Calculated properties

[RPBE] PdNiGeSi (Pmc2_1), (010) surface plane, 5.9 Å film: computed E_gap = 0.00 eV
[HSE06@PBE] cadmium(II) selenide (CdSe), (110) surface slab, about 9 Å thick, with S for the outermost Se: computed E_gap = 2.19 eV
[HSEsol] HfSSe, two-dimensional (2D) nanosheet: computed E_gap = 1.35 eV
[PBE+D3(BJ)] trigonal tellurium (P3_121), (0001) surface plane, 6.0 Å film: computed E_gap = 0.61 eV; vs expt.: bulk Te (P3121): band gap = 0.33 eV